{"compound": "vacancy-ordered double perovskite SnRb2Cl6", "system": "ε_[001] = -2%, uniaxial", "method": "GW (G0W0 from HSE06)", "calculated lowest direct band-gap energy E_dir [eV]": 5.612, "lab value": "unstrained SnRb2Cl6 (Fm-3m): optical gap = 4.42 eV (powder, diffuse reflectance)"}
{"compound": "ZrGeO4", "space_group": "Cmmm", "method": "RS-DDH", "calculated lowest direct band-gap energy E_dir [eV]": 3.398}
{"compound": "PbIrZrLi", "space_group": "F-43m", "system": "at the lattice parameters of LiZrIrSn", "method": "PBEsol", "calculated lowest direct band-gap energy E_dir [eV]": 1.966}
{"compound": "Al4Ga3InSb8", "space_group": "R3m", "method": "HSE06", "calculated lowest direct band-gap energy E_dir [eV]": 0.865, "mh* (harmonic average over directions) [m₀]": 0.196}
{"compound": "SnC2N4", "space_group": "Pn-3m", "method": "PBEsol", "calculated lowest direct band-gap energy E_dir [eV]": 3.660}
{"compound": "CsKIn2O2", "space_group": "Cm", "method": "HSE06", "calculated lowest direct band-gap energy E_dir [eV]": 1.934, "mh* (harmonic average over directions) [m₀]": 1.069, "arithmetic mean of the Voigt and Reuss shear moduli [GPa]": 11.68, "E_Hill [GPa]": 29.39, "Poisson's ratio νH in the Hill approximation": 0.258, "polycrystalline longitudinal sound velocity [km s⁻¹]": 2.798}
{"compound": "ZnGeO3 ilmenite", "method": "HSE06", "calculated lowest direct band-gap energy E_dir [eV]": 4.635}
{"compound": "CaMgS2", "space_group": "R-3m", "method": "mBEEF", "calculated lowest direct band-gap energy E_dir [eV]": 4.493}
{"compound": "HfZnN2", "space_group": "I-42d", "method": "PBE0", "calculated lowest direct band-gap energy E_dir [eV]": 4.531}
{"compound": "SiSe2", "space_group": "Ibam", "system": "under 6 GPa pressure", "method": "r2SCAN+D4", "calculated lowest direct band-gap energy E_dir [eV]": 2.018}
{"compound": "cubic BAs", "space_group": "F-43m", "system": "ε_[001] = -3%, uniaxial", "method": "r2SCAN+D3(BJ)-ATM", "calculated lowest direct band-gap energy E_dir [eV]": 3.056, "lab value": "unstrained BAs (F-43m): smallest direct gap = 4.12 eV (298 K, ellipsometry)"}
{"compound": "Ba3SeTe2", "space_group": "P-3m1", "method": "HSE06", "calculated lowest direct band-gap energy E_dir [eV]": 2.768}
{"compound": "TlCdBiCl6", "space_group": "P312", "method": "GW (G0W0 from PBEsol)", "calculated lowest direct band-gap energy E_dir [eV]": 5.231}
{"compound": "CdMg2S2Se", "space_group": "R3m", "system": "at 8 GPa", "method": "GW (G0W0 from r2SCAN)", "calculated lowest direct band-gap energy E_dir [eV]": 3.287}
{"compound": "Al4CdP4Te", "space_group": "R3m", "system": "+2% uniaxial deformation along [11-20], cell otherwise fixed", "method": "HISS", "calculated lowest direct band-gap energy E_dir [eV]": 1.911, "total energy per atom referenced to zero strain [meV per atom]": 4.025, "uniaxial normal stress (compression negative) [GPa]": 2.816}
{"compound": "SrTeO4", "space_group": "R-3m", "method": "QSGW", "calculated lowest direct band-gap energy E_dir [eV]": 3.685}
{"compound": "Zn2STe", "space_group": "P3m1", "method": "SCAN", "calculated lowest direct band-gap energy E_dir [eV]": 0.693}
{"compound": "PdF4", "space_group": "Fdd2", "method": "HSE06", "calculated lowest direct band-gap energy E_dir [eV]": 2.983}
{"compound": "Y2Sc3In2N7", "space_group": "R3m", "system": "-1.5% biaxial strain in the (0001) plane", "method": "r2SCAN", "calculated lowest direct band-gap energy E_dir [eV]": 1.505}
{"compound": "ZnK2GeCl6", "space_group": "R3", "system": "biaxially strained by +3% in the (10-10) plane", "method": "PBEsol", "calculated lowest direct band-gap energy E_dir [eV]": 3.616}
{"compound": "Al3InN3P", "space_group": "Pm", "system": "biaxially strained by -2.25% in the (001) plane", "method": "r2SCANh", "calculated lowest direct band-gap energy E_dir [eV]": 0.656}
{"compound": "TiTlAuAg2Se4", "space_group": "P-42m", "system": "at the lattice parameters of Ag2AuTlTiS4", "method": "PBEsol", "calculated lowest direct band-gap energy E_dir [eV]": 1.581}
{"compound": "Zn2CdCa2Te5", "space_group": "I-4m2", "method": "r2SCAN+D4", "calculated lowest direct band-gap energy E_dir [eV]": 1.728}
{"compound": "HgMgS2", "space_group": "R3m", "method": "r2SCAN+rVV10", "calculated lowest direct band-gap energy E_dir [eV]": 1.115}
{"compound": "AlGaB3N5", "space_group": "R3m", "system": "biaxially strained by -0.75% in the (0001) plane", "method": "HSE06", "calculated lowest direct band-gap energy E_dir [eV]": 4.672, "total energy per atom referenced to zero strain [meV per atom]": 1.836, "average in-plane stress (tensile positive) [GPa]": -5.115}
{"compound": "SrPbS2", "space_group": "P4/mmm", "method": "WC", "calculated lowest direct band-gap energy E_dir [eV]": 0.838}
{"compound": "wurtzite BeS", "system": "biaxially strained by -1% in the (0001) plane", "method": "AM05", "calculated lowest direct band-gap energy E_dir [eV]": 5.145}
{"compound": "wolframite-type VInO4", "space_group": "P2/c", "system": "under 3 GPa pressure", "method": "RS-DDH", "calculated lowest direct band-gap energy E_dir [eV]": 3.149}
{"compound": "ZnHgCd2Te4", "space_group": "P3m1", "method": "r2SCAN", "calculated lowest direct band-gap energy E_dir [eV]": 0.668}
{"compound": "TiAg2BaF8", "space_group": "P2/m", "system": "biaxially strained by +1.5% in the (100) plane", "method": "LDA", "calculated lowest direct band-gap energy E_dir [eV]": 2.020}
{"compound": "RbHS", "space_group": "P21/m", "method": "LDA", "calculated lowest direct band-gap energy E_dir [eV]": 2.950}
{"compound": "Al2NP", "space_group": "Pmc21", "system": "biaxially strained by -1% in the (010) plane", "method": "PBEsol", "calculated lowest direct band-gap energy E_dir [eV]": 0.559}